| formula | symmetry | case | functional | remark | result | observed |
|---|---|---|---|---|---|---|
| NbV | Cmmm | +2.25% shear strain between [100] and [001] | GGA-PBE | - | density of states within about 0.2 eV of the Fermi level 1.595 states/eV per atom; mean Fermi velocity 4.002 10⁵ m/s; energy relative to the unstrained cell 0.002 meV/atom; shear stress 0.114 GPa | - |
| cubic Pd<sub>3</sub>Fe | No. 221 | on the lattice of Ni3Fe | GGA-PBE | - | density of states within about 0.2 eV of the Fermi level 0.971 states/eV per atom; mean Fermi velocity 3.219 10⁵ m/s; spin polarisation near the Fermi level -47.24 %; shear modulus (Hill average) 165.5 GPa; Young's modulus (Hill average) 453.9 GPa; elastic constant C11 699.0 GPa | - |
| NiAs-type PtSn | No. 194 | -2% uniaxial strain along [1-100] | GGA-PBEsol | - | density of states within about 0.2 eV of the Fermi level 0.365 states/eV per atom; mean Fermi velocity 9.655 10⁵ m/s; energy relative to the unstrained cell 1.754 meV/atom; uniaxial stress, positive in tension -1.582 GPa | - |
| rhombohedral WHfC<sub>2</sub> | No. 166 | - | DFT-LDA | - | density of states within about 0.2 eV of the Fermi level 0.273 states/eV per atom; mean Fermi velocity 6.308 10⁵ m/s | - |
| α-MoB<sub>2</sub> | - | -3% biaxial strain in the (0001) plane, other dimensions held | BLYP | - | density of states within about 0.2 eV of the Fermi level 0.525 states/eV per atom; mean Fermi velocity 6.111 10⁵ m/s; energy relative to the unstrained cell 38.24 meV/atom; mean in-plane stress, positive in tension -23.85 GPa | - |
| rutile NbO<sub>2</sub> | - | at 12 GPa | DFT-LDA | - | density of states within about 0.2 eV of the Fermi level 0.457 states/eV per atom | - |
| monoclinic HfTiSe<sub>2</sub>Te<sub>2</sub> | No. 10 | - | GGA-PBEsol | doubtful | density of states within about 0.2 eV of the Fermi level 0.329 states/eV per atom | - |
| rhombohedral Ti<sub>3</sub>V<sub>2</sub>C<sub>2</sub>N<sub>3</sub> | No. 160 | +3.6% shear strain between [0001] and [1-100] | DFT-LDA | - | density of states within about 0.2 eV of the Fermi level 0.440 states/eV per atom; energy relative to the unstrained cell 8.931 meV/atom; shear stress 8.923 GPa | - |
| monoclinic MoRuSe<sub>2</sub>Te<sub>2</sub> | No. 10 | at 4 GPa | LAK | - | density of states within about 0.2 eV of the Fermi level 0.349 states/eV per atom | - |
| SnCuO<sub>2</sub> | - | ultrathin sheet, +4.5% uniaxial strain in its plane, at right angles to a shortest lattice vector, other dimensions held | DFT-LDA | doubtful | density of states within about 0.2 eV of the Fermi level 0.417 states/eV per atom | - |
| orthorhombic MnCoPd<sub>3</sub>Fe<sub>3</sub> | No. 25 | - | PW91 | - | density of states within about 0.2 eV of the Fermi level 0.892 states/eV per atom; spin polarisation near the Fermi level -65.83 %; largest spin moment on one atom 3.668 μB | - |
| hexagonal AlTiGeN | No. 187 | - | r²SCAN | doubtful | density of states within about 0.2 eV of the Fermi level 0.302 states/eV per atom | - |
| MgCd2Zn2Se5 | C2/m | - | GGA-PBE | doubtful | density of states within about 0.2 eV of the Fermi level 0.115 states/eV per atom | - |
| cubic TaCd<sub>3</sub> | No. 221 | +0.5% biaxial strain in the (001) plane | r²SCAN | - | density of states within about 0.2 eV of the Fermi level 0.354 states/eV per atom; mean Fermi velocity 5.514 10⁵ m/s; energy relative to the unstrained cell 0.318 meV/atom; mean in-plane stress, positive in tension 0.745 GPa | - |
| W2Nb2C3 | I4/mmm | - | GGA-PBEsol | - | density of states within about 0.2 eV of the Fermi level 0.504 states/eV per atom | - |
| cubic CoAg | No. 221 | - | GGA-PBEsol | - | density of states within about 0.2 eV of the Fermi level 1.237 states/eV per atom; mean Fermi velocity 3.097 10⁵ m/s; spin polarisation near the Fermi level -72.93 %; largest spin moment on one atom 1.738 μB | - |
| hexagonal Na<sub>2</sub>AgSn | No. 194 | +0.75% uniaxial strain along [0001] | GGA-PBEsol | - | density of states within about 0.2 eV of the Fermi level 0.555 states/eV per atom | - |
| monoclinic Hf<sub>2</sub>V<sub>2</sub>Si<sub>3</sub>Ge | No. 6 | on the lattice of Ti2V2Si3Ge | r²SCAN | - | density of states within about 0.2 eV of the Fermi level 0.473 states/eV per atom | - |
| tetragonal W<sub>4</sub>TiN<sub>5</sub> | No. 87 | at 3 GPa | GGA-PBE | - | density of states within about 0.2 eV of the Fermi level 0.484 states/eV per atom | - |
| ZrTi | Pm-3m | - | rSCAN | - | density of states within about 0.2 eV of the Fermi level 2.113 states/eV per atom; mean Fermi velocity 3.133 10⁵ m/s | - |
| orthorhombic TiTaSiGe | No. 47 | +2% uniaxial strain along [100] | GGA-PBE | - | density of states within about 0.2 eV of the Fermi level 0.497 states/eV per atom; energy relative to the unstrained cell 2.884 meV/atom; uniaxial stress, positive in tension 2.899 GPa | - |
| tetragonal BaSrIrO<sub>4</sub> | No. 107 | - | vdW-DF-C09 | - | density of states within about 0.2 eV of the Fermi level 0.528 states/eV per atom | - |
| trigonal TiSn<sub>2</sub>S<sub>3</sub>Se<sub>3</sub> | No. 156 | -2.4% biaxial strain in the (0001) plane, other dimensions held | r²SCAN | - | density of states within about 0.2 eV of the Fermi level 0.075 states/eV per atom | - |
| rhombohedral NiAl<sub>3</sub> | No. 166 | -1.5% biaxial strain in the (0001) plane | GGA-PBE | - | density of states within about 0.2 eV of the Fermi level 0.310 states/eV per atom; mean Fermi velocity 7.399 10⁵ m/s | - |
| WMoP2Br2 | P-6m2 | at 0.5 GPa | rev-vdW-DF2 | - | density of states within about 0.2 eV of the Fermi level 0.973 states/eV per atom | - |
| delta-HfN | - | - | DFT-LDA | - | density of states within about 0.2 eV of the Fermi level 0.292 states/eV per atom; mean Fermi velocity 11.30 10⁵ m/s; shear modulus (Hill average) 176.6 GPa; Young's modulus (Hill average) 445.5 GPa; elastic constant C11 692.5 GPa; elastic constant C12 119.6 GPa | shear modulus = 141 GPa (isotropic average), Young's modulus = 411 GPa (rock salt), C11 = 679 GPa (295 K, neutron scattering), C12 = 119 GPa (rock salt) |
| hexagonal Cd<sub>2</sub>AsF | No. 187 | - | GGA-PBE | - | density of states within about 0.2 eV of the Fermi level 0.126 states/eV per atom | - |
| tetragonal Hf<sub>3</sub>CN<sub>2</sub> | No. 139 | - | WC | - | density of states within about 0.2 eV of the Fermi level 0.237 states/eV per atom | - |
| tetragonal Pt<sub>2</sub>GeSi | No. 123 | at 2 GPa | GGA-PBE | - | density of states within about 0.2 eV of the Fermi level 0.503 states/eV per atom; mean Fermi velocity 6.444 10⁵ m/s | - |
| Cl2 P2 Sb1 Ta1 | P-6m2 | - | PBE+D3(BJ) | - | density of states within about 0.2 eV of the Fermi level 0.606 states/eV per atom | - |
| orthorhombic GaAlB<sub>2</sub>As<sub>4</sub> | No. 25 | - | DFT-LDA | doubtful | density of states within about 0.2 eV of the Fermi level 0.368 states/eV per atom | - |
| MnAs | Fm-3m | - | r²SCAN | - | density of states within about 0.2 eV of the Fermi level 0.294 states/eV per atom; mean Fermi velocity 9.813 10⁵ m/s; spin polarisation near the Fermi level 62.92 %; largest spin moment on one atom 4.027 μB | MnAs (P63/mmc): ordered moment = 3.3 μB (for Mn, at 4 K, by neutron diffraction) |